First-principles data

[r2SCAN+D4] orthorhombic chromium dichloride (#58): volume = 22 Å³/atom [measured: volume = 22.88 Å³/atom (diffraction)]
[RPBE] monoclinic K6Yb3P5S20 (#15): volume = 32 Å³/atom